MACE-MPA-0 (machine-learned potential) run on theta-Ni2Si, at 10 GPa finished: volume = 10 Å^3/atom; vs experimental value: Ni2Si (P63/mmc) at ambient pressure: volume 10.51 Å³/atom (diffraction)
DFT (LDA) run on ordered SnS1.5Se0.5 [Cm], Cm chemical order, 33% hetero-pairs finished: volume = 22 Å^3/atom
DFT (LDA) run on Pb3Ge2Si [P3m1] finished: volume = 29 Å^3/atom
SevenNet-l3i5 (machine-learned potential) run on LuScSi2O7 [C2], -0.75% uniaxial deformation along [100] finished: volume = 12 Å^3/atom
DFT-PBEsol run on ScBiO3 [R3c] finished: volume = 14 Å^3/atom; vs experimental value: ScBiO3 (C2): volume 13.73 Å³/atom (diffraction)
PW91 run on CdZnSnO4 [Pmc2_1], at 16 GPa finished: volume = 11 Å^3/atom
DFT-PBEsol run on Mg2ScPO2 [I4/mmm], at 4 GPa finished: volume = 13 Å^3/atom
DFT-PBEsol run on SnSi2O6 [C2] finished: volume = 14 Å^3/atom
CHGNet 0.3.0 (machine-learned potential) run on AlScO3 [P3m1], at 4.5 GPa finished: volume = 11 Å^3/atom; vs experimental value: AlScO3 (Pnma) at ambient pressure: volume 9.30 Å³/atom (diffraction)
MACE-MPA-0+D3(BJ) (machine-learned potential) run on CsLuSn2O6 [Amm2], at 1.5 GPa finished: volume = 14 Å^3/atom
Tersoff (force field) run on lonsdaleite Ge finished: volume = 23 Å^3/atom; vs experimental value: Ge (Fd-3m): volume 22.64 Å³/atom (298 K, diffraction)
DFT-PBE run on InHg3O2 [Pmma] finished: volume = 23 Å^3/atom
DFT-PBE run on CuPt-ordered Ga0.5Al0.5As [R3m], -1.5% uniaxial deformation along [0001] finished: volume = 24 Å^3/atom
PET-OMat-S+D3(BJ) (machine-learned potential) run on S [P3_121] finished: volume = 23 Å^3/atom; vs experimental value: S (Fddd): volume 25.76 Å³/atom (298 K, diffraction)
DFT-r2SCAN run on HfZr3Ti2N6 [Amm2], -3% biaxial strain in the (001) plane finished: volume = 11 Å^3/atom
DFT-PBEsol run on WMo2Pt6 [C2/m] finished: volume = 15 Å^3/atom
PET-OMat-S (machine-learned potential) run on Fe3Cu [Cmmm] finished: volume = 12 Å^3/atom
DFT-PBE run on WMoSiN [Pmm2], +3% uniaxial deformation along [010] finished: volume = 13 Å^3/atom
r²SCAN+rVV10 run on GeBi2Ga2Te7 [P3m1], at 1.5 GPa finished: volume = 29 Å^3/atom
DFT (LDA) run on LiICl2 [R-3m] finished: volume = 29 Å^3/atom
PBE+D3(BJ) run on PtSSe [P21/m] finished: volume = 19 Å^3/atom
DFT-PBEsol run on MgSiAs2 [R-3m], +2% equibiaxial strain in (0001) finished: volume = 19 Å^3/atom
PET-OMAD-S (machine-learned potential) run on ordered Sn0.5Si1.5GeC [Cm] finished: volume = 16 Å^3/atom
DFT (LDA) run on MnFePtNi [P4mm], +1.5% biaxial strain in the (100) plane finished: volume = 12 Å^3/atom